DFT results

[DFT-r2SCAN] CaHf3N4 [Cmmm, No. 65]: elastic shear modulus = 176 GPa, elastic modulus (E) = 423 GPa
[DFT-r2SCAN] Fe2Pt5 [C2/c, No. 15]: largest site-resolved magnetic moment = 3.44 Bohr magnetons, saturation magnetization = 0.96 T, Fermi-level spin polarization magnitude = 57 %, energetic preference for ferromagnetism over the lowest-lying alternative ordering = 52 meV per magnetic atom
[optB86b-vdW] Nb2PtTe6 [C2/m, No. 12]: magnetic moment per atom = 0.00 μB per atom
[DFT-r2SCAN] Mo15N16 [Cm]: bulk modulus B = 321 GPa
[DFT-r2SCAN] Ba3Ge2B6O16 [P-1], neutral O vacancy, O-rich: formation enthalpy = 3.94 eV
[DFT-r2SCAN] Ta11Ir4 [P42/mnm]: ΔHf = -0.52 eV/atom
[r2SCAN+rVV10] Ba3InN [C2/m]: cell volume per atom = 35.2 Å³ per atom
[DFT-HSE06] Ca5Dy3Mn3Ti5O24 [P1]: cell volume per atom = 11.2 Å³ per atom
[an optimally tuned hybrid (PBE-based)] Y3Si6N11 [P4bm, No. 100]: tuned short-range Hartree–Fock exchange fraction = 26.1 %, Wannier function spread (tuning orbital) = 1.38 Å²
[r2SCAN+rVV10] Cs2LiRuI6 [P-3m1] (remark: the magnetic order is undecided): magnetic moment per atom = 0.00 μB per atom
[DFT-r2SCAN] 1T-rhodium ditelluride [P-3m1, No. 164], (0001) facet: r2SCAN molecular adsorption energy of H2O = -0.11 eV
[r2SCAN+U+rVV10] tetragonal strontium nickel tungstate: largest site-resolved magnetic moment = 1.71 Bohr magnetons, saturation magnetization = 0.00 T, energetic preference for ferromagnetism over the lowest-lying alternative ordering = -14 meV per magnetic atom [experiment: ordered moment 1.9 μB (for Ni, give or take 0.2, at 1.5 K, by neutron diffraction, on a powder)]